Computed values

- ammonia gallane (R3m): r2SCAN electric field gradient V_zz at the Ga site 16.76 10²¹ V/m², Ga quadrupolar asymmetry parameter η_Q 0.00, ⁶⁹Ga nuclear quadrupole resonance frequency 34.66 MHz, C_Q(⁶⁹Ga) 69.31 MHz
- SrCu2Ge2 (I4/mmm): PBEsol electrical resistivity due to phonon scattering at 300 K along the least resistive direction 7.67 uOhm cm, maximum-to-minimum directional resistivity ratio 1.80, resistivity due to phonon scattering at 77 K, calculated with Ziman's formula 1.93 uOhm cm, temperature coefficient of the phonon-limited resistivity at 300 K 0.355 % per K, Drude transport lifetime τ_tr at T = 300 K 13.2 fs, unscreened plasma energy ħω_p calculated with the PBEsol functional 5.84 eV
- Y2Ti3WO12 (P21/c): r2SCAN, of the electrons alone, at long wavelengths refractive index 2.331, birefringence δ 0.184
- bismuth telluride iodide (P3m1): r2SCAN+rVV10 calculated energy gap 1.47 eV; vs experimental value: optical gap 0.39 eV (295 K, absorption)
- Cd2CSe2Br4 (P2/m): HSE06 calculated smallest direct gap 2.41 eV
- K2BaCdAs2 (Pmc21): r2SCAN with spin-orbit coupling r2SCAN spin splitting at the valence band maximum 41 meV, Rashba parameter at the VBM (r2SCAN) 0.60 eV Å, uniaxial share of the spin texture around the valence band maximum, calculated with r2SCAN 100 %, overall single-axis fraction of the VBM spin texture (r2SCAN) 100 %, spin splitting at the bottom of the conduction band with the r2SCAN meta-GGA 1 meV
- Rb2NbVO6 (C2221): r2SCAN formation energy from the elements -2.62 eV atom⁻¹
- mercury(II) sulfate (P-42c): HSE06+D3 calculated energy gap 3.67 eV; vs experimental value: HgSO4 (Pmn21): band gap 4.13 eV (298 K, UV-Vis-NIR transmittance)
- ThRh2Ge2 (P4/nmm): r2SCAN V/N 18.2 Å³/atom
- Zr5Ti3Ge4O24 (C2): r2SCAN, static, by perturbation theory powder-averaged static SHG coefficient 3.60 pm/V, maximum co-polarised NLO coefficient d in the static limit 5.44 pm/V
- Cu2Si3P5 (Imm2): PBEsol, at 300 K with vibrations finite-temperature volume V at 300 K (DFT-PBEsol, vibrations included) 17.66 Å³/atom
- (HF)3(NF3) (P21): HSE06 calculated smallest direct gap 9.34 eV
- thallium antimony disulfide (R-3m): HSE06 calculated smallest direct gap 0.35 eV; vs experimental value: TlSbS2 (P-1): smallest direct gap 1.69 eV (300 K, reflectivity)
- AcNi2As2 (I4/mmm): r2SCAN density 8.78 g/cc, signed distance to the hull of all other phases (positive above) 38 meV/atom, cohesive energy E_c 4.56 eV atom⁻¹, DOS(E_F) 0.61 per eV per atom
- K2TiOF4 (Pnma): r2SCAN+rVV10 total magnetic moment per atom 0.00 μB/atom
- NaNO3 (Ama2): r2SCAN formation energy from the elements -0.97 eV atom⁻¹; vs experimental value: NaNO3 (R-3c): formation enthalpy -0.9699 eV/atom (298 K)